In experiments on AgGaTe2 (I-42d), the volume is 29.51 Å³/atom (diffraction). Within PET-MAD-S 1.6 (machine-learned potential), AgGaTe2 (space group I4/mcm) is found to have a mean atomic volume of 26.5 Å3/atom.
plutonium cobalt carbide (PuCoC₂) (space group Amm2) was studied in DFT-PBEsol, where its mean atomic volume equals 11.7 Å3/atom.
Within DFT-PBEsol, AgAlGeS₄ (space group I-4) (remark: doubtful: it relaxed to a cell whose proportions differ from the given one's by over 8%) is found to have a mean atomic volume of 21.9 Å3/atom.
intermetallic Sn₂CdBi₂ (space group I4/mmm) was studied in DFT (LDA), where its mean atomic volume equals 28.8 Å3/atom.
Within PET-OMat-S (machine-learned potential), intermetallic Pt₅Cu₂Al₇ (space group Cmmm) (-1.6% (001) biaxial strain) is found to have a mean atomic volume of 14.3 Å3/atom.
cesium manganese fluoride (Cs₂MnF₄) (space group I4/mmm) was studied in MACE-MPA-0 (machine-learned potential), where its mean atomic volume equals 21.1 Å3/atom.
Within DFT-r2SCAN, In2Ga3Al3Sb8 (space group P3m1) is found to have a mean atomic volume of 30.7 Å3/atom.
In the lab, Si (Fd-3m) shows a volume of 20.02 Å³/atom (300 K, diffraction). Within DFT (LDA), Si (space group C2/m) is found to have a mean atomic volume of 20.3 Å3/atom.
Within DFT (LDA), calcium indium gallium nitride (Ca₂InGaN₂) (space group P4mm) is found to have a mean atomic volume of 16.1 Å3/atom.
In experiments on C4H16Cl4FeN2 (P21/c), the volume is 11.92 Å³/atom (173 K, diffraction). C4H16Cl4FeN2 (space group P21/c) was studied in rVV10, where its mean atomic volume equals 11.1 Å3/atom.
Experimentally, Nb3Au (Pm-3n) has a volume of 17.56 Å³/atom (diffraction). Within PET-OMat-S (machine-learned potential), intermetallic Nb₃Au (space group P4/nmm) is found to have a mean atomic volume of 18.2 Å3/atom.
MgScCuZn (space group P42/mmc) was studied in DFT-PBEsol, where its mean atomic volume equals 16.8 Å3/atom.
Within HSEsol, ordered PbSe₀.₅S₀.₅ (space group P-4m2) is found to have a mean atomic volume of 36.8 Å3/atom.
Within r2SCAN+rVV10, intermetallic TaW₃Ni₂ (space group Cmmm) is found to have a mean atomic volume of 14.3 Å3/atom.
Ga₂Al₂N₃P (space group R3m) (-1% (0001) biaxial strain) was studied in DFT-PBEsol, where its mean atomic volume equals 12.6 Å3/atom.
When Bi2Te3 (R-3m) is measured, the volume is 33.87 Å³/atom (diffraction). Within MS-B86bl, bismuth telluride (Bi₂Te₃) (space group R-3m) is found to have a mean atomic volume of 32.8 Å3/atom.